DFT results

Within r²SCAN+SOC, trigonal TaSiGe [P3_112, trigonal] (-2.4% uniaxial strain along [0001]) is found to have a density of states within about 0.2 eV of the Fermi level of 0.308 states/eV per atom, an energy relative to the unstrained cell of 12.47 meV/atom and a uniaxial stress, positive in tension of -11.40 GPa.
Within OFR2, tetragonal LaFeCN [P4/nmm, tetragonal] is found to have a calculated band gap of 0.00 eV.
tetragonal HfTiPt2Cu2In2 [I-4, tetragonal] (on the lattice of HfTiNi2Cu2In2) was studied in PBEsol, where its density of states within about 0.4 eV of the Fermi level equals 0.478 states/eV per atom.
Measurements on NbO2 (I41/a) find a volume of 11.59 Å³/atom (diffraction). rutile niobium dioxide [P4_2/mnm, tetragonal] was studied in PBEsol, where its volume equals 11.7 Å³/atom.
Within HSE06, monoclinic Cu2MnSiS3Se [Cm, monoclinic] is found to have a calculated band gap of 2.34 eV.
Within r2SCAN, orthorhombic Rh2Cu3Pt3 [C222, orthorhombic] (on the lattice of Rh2Ir3Pt3) is found to have a calculated band gap of 0.00 eV.
NiPd7B4 [Cm] (-2.4% uniaxial strain along [001]) was studied in r2SCAN, where its density of states within about 0.4 eV of the Fermi level equals 0.276 states/eV per atom, its energy relative to the unstrained cell equals 4.801 meV/atom and its uniaxial stress, positive in tension equals -5.256 GPa.
Within HSE06, AgCd2InSe4 [Cm] is found to have a calculated band gap of 0.75 eV.
tetragonal CoPt3 [I4/mmm, tetragonal] was studied in LDA, where its formation energy equals -0.02 eV/atom.
Within r2SCAN, hexagonal La2N [P6_3mc, hexagonal] is found to have a formation energy of -1.04 eV/atom.
Within PBEsol, tetragonal Nb3ZnIn2 [P4/mmm, tetragonal] (on the lattice of Zr3ZnIn2) is found to have an elastic constant C44 of 60.35 GPa, a Poisson's ratio (Hill average) of 0.278, a longitudinal speed of sound in a polycrystal of 4.142 km/s, a transverse speed of sound in a polycrystal of 2.299 km/s and an elastic Debye temperature of 280.4 K.
hexagonal NbW3S4Se4 [P-6m2, hexagonal] (-2% biaxial strain in the (0001) plane) was studied in rev-vdW-DF2, where its density of states within about 0.4 eV of the Fermi level equals 0.272 states/eV per atom, its energy relative to the unstrained cell equals 12.54 meV/atom and its mean in-plane stress, positive in tension equals -4.943 GPa.
Within r2SCAN, monoclinic Pd2PtC2 [C2, monoclinic] (-4.5% biaxial strain in the (010) plane) is found to have a lattice constant a of 9.470 Å, a lattice constant b of 6.040 Å, a lattice constant c of 4.953 Å, a density of 11.74 g/cm³, a mean distance to the nearest neighbour of 2.021 Å and a shortest distance from Pd to its first shell of neighbours of 1.981 Å.
rhombohedral ScZn3AlO6 [R3m, rhombohedral] was studied in HSE06, where its calculated smallest direct gap equals 3.876 eV.
Within r²SCAN+D3(BJ), monoclinic VReSe4 [Cm, monoclinic] (at 2 GPa) is found to have a longest distance from Se to its first shell of neighbours of 2.577 Å and a change in volume of -4.348 %.
tetragonal HfMn2Ni9 [P4/mmm, tetragonal] was studied in PET-OMat-S (machine-learned potential), where its volume equals 11.8 Å³/atom.
Within HSE06, In5GaAlSb7 [R3m] is found to have a calculated band gap of 0.00 eV.
Within r2SCAN, monoclinic Na2FeGeS4 [C2, monoclinic] (spins parallel) is found to have a largest spin moment on one atom of 3.257 μB.
Within HSE06, CaPdGe [P21/c] (on the lattice of CaPdSi) is found to have a density of states within about 0.4 eV of the Fermi level of 0.313 states/eV per atom.
Within r2SCAN, rhombohedral La4Ti3O12 [R-3, rhombohedral] (remark: doubtful) is found to have a hole mass (harmonic mean over directions) of 1.363 m_e.
Within HSE06+D3, monoclinic C6H2F4O2 [P2_1/c, monoclinic] (at 3 GPa) is found to have a volume of 9.3 Å³/atom.
Within N12, tetragonal MgLi2SiS4 [I-42m, tetragonal] is found to have a bulk modulus of 48 GPa.
tetragonal InAl4N2As3 [I-4m2, tetragonal] was studied in r2SCAN, where its elastic constant C33 equals 118.4 GPa, its elastic constant C44 equals 54.99 GPa, its Poisson's ratio (Hill average) equals 0.301, its Vickers hardness (empirical estimate) equals 6.923 GPa, its longitudinal speed of sound in a polycrystal equals 6.008 km/s and its transverse speed of sound in a polycrystal equals 3.205 km/s.
Within r²SCANh, RbY2TlSe4 [P-6m2] (+2% biaxial strain in the (11-20) plane, other dimensions held) is found to have a calculated band gap of 2.74 eV.
Within PBEsol, monoclinic In5GaN5As [Cm, monoclinic] (+2% biaxial strain in the (001) plane) is found to have a calculated band gap of 0.00 eV.
rhombohedral K2ScTlCl6 [R3, rhombohedral] was studied in PBEsol, where its formation energy equals -1.90 eV/atom.
Within PBEsol, tetragonal SrNiSn2Ge [I4mm, tetragonal] is found to have a bulk modulus of 71 GPa.
Within PBEsol, trigonal NbMn8Co3 [P3m1, trigonal] is found to have a volume of 11.1 Å³/atom.
tetragonal sodium hydrogen selenide (NaHSe) [P4mm, tetragonal] was studied in rev-vdW-DF2, where its mean electron effective mass equals 0.34 m_e.
monoclinic Sr2As2O2S3 [C2/m, monoclinic] was studied in r2SCAN, where its formation energy equals -1.62 eV/atom.
Within PBEsol, monoclinic Sr4BiSbBr2 [P2_1/m, monoclinic] is found to have a volume of 35.9 Å³/atom.
Within MACE-MPA-0 (machine-learned potential), orthorhombic ZrTaPt8 [Cmmm, orthorhombic] is found to have a volume of 16.3 Å³/atom.